First-principles data

NiCoFe, (001) film, thickness t ≈ 12 Å (ordered-cell indices) by DFT-PBE => magnetization M 1.71 μB per atom
inverse Heusler RuMn2Si (110) surface, 4.0 Å thick by DFT-PBEsol => magnetization M 1.51 μB per atom
Fe2CoNi (space group P4/mmm), (110) surface, 4.1 Å film by BLYP => magnetization M 2.02 μB per atom
NiCo2Fe3 (100) surface (space group Cmmm), 5.7 Å thick by DFT-PBEsol => magnetization M 2.11 μB per atom
FeNi (space group R-3m) by WC => magnetization M 1.55 μB per atom [experiment: FeNi (alloy, Fm-3m): saturation moment per atom 1.64 μB (magnetic induction)]
Co2Fe3Ti (100) surface (space group Cmmm), 4.0 Å thick by DFT-PBE (remark: doubtful) => magnetization M 1.66 μB per atom
AlMnGe, (100) film, thickness ≈ 10 Å, Na substituted for the outermost Mn by vdW-DF2 => magnetization M 0.45 μB per atom
FeCrSeTe (space group P3m1) by DFT-PBEsol => magnetization M 1.00 μB per atom